At the r²SCAN+D4 level, tetradymite-type Sb2Te2Se (space group R-3m) shows an enthalpy of formation of -0.2 eV per atom.
At the r²SCAN+rVV10 level, monoclinic Ga2TeSe2 (space group Cc, #9) shows a cell volume per atom of 27 A^3/atom. In experiments on Ga2TeSe2 (I41md), the volume is 28.26 Å³/atom (diffraction).
At the r2SCAN level, tetragonal MgMoO (magnesium molybdenum oxide) (space group P4/mmm, #123) shows a cell volume per atom of 12 A^3/atom.
According to r²SCAN+U, trigonal La8Cu8MnO17 (lanthanum copper manganese oxide) (space group P3m1, #156) has an enthalpy of formation of -2.5 eV per atom.
According to r2SCAN, the (011) surface of ZnPt3O4 (space group Cmmm) has a vacuum work function of 5.8 eV.
According to r²SCAN+rVV10, monoclinic Zn2PdIrS5 (zinc palladium iridium sulfide) (space group Pm, #6) has a cell volume per atom of 18 A^3/atom.
At the r²SCAN+U+rVV10 level, triclinic Cu3Mo2O9 (copper molybdenum oxide) (space group P-1, #2) shows a maximum local magnetic moment of 0.71 μB, a volume magnetization μ0M of 0.00 T and an energy of the lowest non-ferromagnetic order relative to the ferromagnetic state of -9 meV per magnetic atom. In experiments on Cu3Mo2O9 (monoclinic P2_1/m, P21/m), the ordered moment is 0.69 μB (for Cu, 1.6 K, neutron powder diffraction).
According to HSE06, monoclinic NaAg2Cu2Fe5Se10 (space group P2, #3) has a calculated VBM–CBM gap of 1.6 eV.
According to r2SCAN, hexagonal TaNb2C3 (tantalum niobium carbide) (space group P63/mcm, #193) has a calculated VBM–CBM gap of 0.0 eV.
According to r2SCAN, La3Pd3Ge (space group Imm2) has a cell volume per atom of 25 A^3/atom.
At the r2SCAN level, rhombohedral Mg3Ga2O4 (magnesium gallium oxide) (space group R-3m, #166) (no spin) shows an enthalpy of formation of -2.3 eV per atom.
According to r²SCAN+rVV10, monoclinic ordered In0.2Al0.8As (space group C2, #5) has a cell volume per atom of 24 A^3/atom.
According to r²SCAN+U, monoclinic BaLaFe3O7 (barium lanthanum iron oxide) (space group P21, #4) has a bulk elastic modulus of 94 GPa.
At the r2SCAN level, Be3AlN3 (space group P63/mmc) shows a shear elastic modulus of 201 GPa and a modulus of elasticity in tension of 471 GPa.
According to r2SCAN, the (101) face of tetragonal NaAlTe2 (sodium aluminum telluride) (space group I-42d, #122) has a γ_surf of 0.3 J/m².
At the r2SCAN level, BaGa3SbO5 (space group Pm) shows a net magnetic moment μ of 0.0 Bohr magnetons per atom.